Calculated properties

Calculations on ordered MoS1.5Se0.5 (P3m1, No. 156) (+3% uniaxial strain parallel to [1-100]) with PBE+D3(BJ) yield an average transverse strain of -0.526 %. Calculations on Au2WS4 (P-42m, No. 111) (-3% uniaxial strain parallel to [110]) with GW (G₀W₀@PBEsol) yield a computed band-gap energy of 1.2 eV. With GGA-PBE, we obtain for ordered ScIn0.5Al0.5O3 (R3, No. 146) (lattice parameters set to Sc2GaAlO6 values) an average electron effective mass of 0.55 m₀. With GLLB-SC, we obtain for CsKH6SnO6 (R3) a computed Eg (direct) of 6.972 eV. Calculations on NbFe3 (Fm-3m, No. 225) (lattice parameters set to NbW3 values) with GGA-PBE yield an electronic DOS in a window of about ±0.2 eV centered on the Fermi energy of 0.942 states/eV per atom, an average Fermi velocity of 3.406 10⁵ m/s, a spin polarization P close to the Fermi level of -14.33 % and a largest local spin magnetic moment μ_spin of 2.810 μ_B. Calculations on AgCo2Ni (P4mm, No. 99) (lattice parameters set to FeCo2Ni values) with GGA-PBE yield a net spin moment of 0.9 Bohr magnetons per atom. Calculations on a 2D form of Sb2Te3 (biaxially strained in plane by -3%) with MACE-MPA-0+D3(BJ) (machine-learned potential) yield a strain-induced change in total energy of 11.98 meV atom⁻¹ and a mean in-plane 2D stress (positive = tensile) of -2.151 N/m. Calculations on SrO (P4/nmm, No. 129) with PBE+D3(BJ) (remark: without LO-TO splitting) yield a highest phonon wavenumber at q = 0 (without LO–TO splitting) of 373 1/cm. As measured, SrO (Fm-3m) has a highest zone-centre phonon of 227 cm⁻¹ (infrared dielectric response). With GGA-PBEsol, we obtain for Cd3SeTe2 (Imm2, No. 44) (-1.5% (010) biaxial strain) an average volume per atom of 31 A^3/atom. Calculations on Ge6SeTe5 (Cm) (+2% biaxial strain in the (001) plane) with PET-OMat-S (machine-learned potential) yield an average volume per atom of 28 A^3/atom. Calculations on a sheet of GeTe (+0.5% biaxial strain in its plane) with SevenNet-0 (machine-learned potential) yield a strain-induced change in total energy of 0.292 meV atom⁻¹ and a mean in-plane 2D stress (positive = tensile) of 0.195 N/m. Calculations on ordered In0.5Ga0.5Te (P-6m2, No. 187) (+1.6% (0001) biaxial strain, out-of-plane dimension fixed) with r2SCANh yield a computed Eg (direct) of 0.881 eV. With LDA, we obtain for CoPdGe2 (Pmn2_1, No. 31) (+3% uniaxial strain parallel to [100]) an average volume per atom of 14 A^3/atom. Calculations on MoSeS (P-3m1) (-1.6% biaxial strain in the (0001) plane) with r2SCAN+D3(BJ) (remark: doubtful) yield a directional harmonic mean hole mass ⟨1/mh*⟩⁻¹ of 0.872 m₀. Calculations on SnSi2 (P3m1, No. 156) with GGA-PBEsol yield a ρ of 3.947 g/cm3, a ⟨dNN⟩ of 2.467 Å, a lattice parameter a of 4.104 Å, a c lattice constant of 10.09 Å and an average nearest-neighbor distance at the 4-coordinate Sn site of 2.558 Å. Calculations on AuSbTe2 (R3m, No. 160) (-1.5% (0001) biaxial strain) with PBE+D3(BJ) yield a computed band-gap energy of 0.0 eV.